Calculated properties

orthorhombic Na2CuSbS4 [Amm2] | DFT (PBEsol) (remark: doubtful: it relaxed to a cell whose proportions differ from the given one's by over 8%) | theoretical electronic band gap: 0.00 eV
tetragonal ordered Sn0.25Ge0.5Si0.25O2 [P-4] | MACE-MPA-0 (machine-learned potential) | volume: 17.9 A^3/atom
GdAuGe [P63/mmc] | DFT (PBEsol) | DOS near EF (about ±0.2 eV): 0.358 states/eV per atom | spin polarization near EF: 43.01 % | highest spin moment of any atom: 6.780 μB
cubic Nb3Ir [Pm-3n], uniaxial strain ∥ [111]: -0.5% | DFT (PBEsol) | theoretical electronic band gap: 0.00 eV [observed: unstrained Nb3Ir (Pm-3n): band gap 0 eV (a metal, no gap)]
monoclinic PdSnTeSe3 [P21], uniaxial strain ∥ [010]: +2% | rev-vdW-DF2 | theoretical electronic band gap: 0.00 eV
cubic SrMnZn3 [Pm-3m] | SevenNet-l3i5 (machine-learned potential) (remark: not the ground state) | formation enthalpy: 0.11 eV atom⁻¹
orthorhombic Zr6AlCrO2 [Amm2], external pressure of 4 GPa | r2SCAN meta-GGA | volume: 16.4 A^3/atom
tetragonal Fe2AgGa3 [P4/mmm], FM state | DFT (PBEsol) | formation enthalpy: -0.08 eV atom⁻¹
monoclinic Be2Ge2P3Bi [C2] | HSE12s | theoretical minimum direct energy gap: 1.175 eV
HfTi4MoSi4 [P4/m] | OFR2 | DOS near EF (about ±0.2 eV): 0.470 states/eV per atom
rhombohedral Sr4Pd2Au [R3m], R3m site ordering, fraction of unlike pairs = 75% | DFT-LDA (remark: doubtful: it includes the strain energy of another functional's geometry) | formation enthalpy: -0.47 eV atom⁻¹
Ga2S2Te [I41md], -0.5% uniaxial strain along [100] | r2SCAN meta-GGA | volume: 25.9 A^3/atom
trigonal IrNi3Ag6Al2 [P3m1], cell parameters taken from IrNi3Cu6Al2 | AM05 | theoretical electronic band gap: 0.00 eV
ZnGa2SSe3 [P1] | PET-OMat-S+D3(BJ) (machine-learned potential) | formation enthalpy: -0.67 eV atom⁻¹
tetragonal Cd3InTa2Pd18 [I4mm] | HSE06 hybrid DFT | volume: 15.7 A^3/atom
hexagonal TaAg5 [P-62m] | revTPSS | theoretical electronic band gap: 0.00 eV